- CsRbMnI₆ (F4̄3m, #216): r2SCAN+rVV10 magnetic moment per atom 0.33 μB/atom
- CoCu3Al (I4mm), (110) surface, 3.8 Å film: LDA magnetic moment per atom 0.35 μB/atom
- LaMnTiGe₂ (I4̄m2, #119): BEEF-vdW (remark: doubtful) magnetic moment per atom 0.33 μB/atom
- WCrO₄ (Cmmm, #65): PBEsol+SOC (remark: not the ground state) magnetic moment per atom 0.54 μB/atom
- (001) Cs₂VF₄ surface (I4/mmm, #139), 21.9 Å thick: vdW-DF-C09 (remark: not the ground state) magnetic moment per atom 0.43 μB/atom
- USbTe (P4/nmm): r2SCAN magnetic moment per atom 0.88 μB/atom; vs expt.: saturation moment per atom 0.64 μB (5 K, spontaneous moment from easy-axis magnetisation)
- (100) MnFeSn₄ surface (I422, #97), 12.9 Å thick: HSE06 magnetic moment per atom 0.95 μB/atom
- SmSeO₃Cl (Pnma, #62): PBEsol magnetic moment per atom 0.83 μB/atom
- Co₃Ni₂ (R3̄m, #166): r2SCAN magnetic moment per atom 1.39 μB/atom; vs expt.: Co0.6Ni0.4 (alloy, Fm-3m): saturation moment per atom 1.33 μB
- (100) IrRh₂Co₄ surface (C2/m, #12), 4.2 Å thick: PBEsol magnetic moment per atom 1.30 μB/atom
- RhPt₂CuNi₄ (I4/mmm, #139): r2SCAN magnetic moment per atom 0.58 μB/atom
- CsScMnBr₆ (P312, #149): HISS magnetic moment per atom 0.56 μB/atom
- (110) Ni surface, 6.1 Å thick: PBEsol magnetic moment per atom 0.68 μB/atom
- (100) TiAgIn surface (C2/m, #12), 7.1 Å thick: PBEsol magnetic moment per atom 0.25 μB/atom
- Sr₃Co₂O₄Cl₂ (I4/mmm, #139): r2SCAN magnetic moment per atom 0.43 μB/atom
- RaCrS2 (P4/nmm): PBEsol magnetic moment per atom 0.99 μB/atom
- RbNiInCl₆ (P312, #149): SOGGA magnetic moment per atom 0.22 μB/atom
- MnCo4Pd (P2/m): HSE06 magnetic moment per atom 2.02 μB/atom
- Ru3Rh3Co (R3m), (11-20) surface, 6.6 Å film: r2SCAN magnetic moment per atom 0.50 μB/atom
- CsEuS₂ (R3̄m, #166): SCAN+rVV10 magnetic moment per atom 1.50 μB/atom
- MnFeB2 (Amm2): PBEsol magnetic moment per atom 0.75 μB/atom; vs expt.: MnFeB2 (alloy, Pnma): saturation moment per atom 0.6816 μB (magnetometry)
- CuRuBr6 (C2/m), sheet, 2 layers: mBEEF magnetic moment per atom 0.38 μB/atom
- MgMnCu2S4 (I-42m), (100) surface, 13.3 Å film: HSE06 magnetic moment per atom 0.47 μB/atom
- (100) FeRhCu₂ surface (I4̄m2, #119), 5.5 Å thick: PBEsol magnetic moment per atom 0.98 μB/atom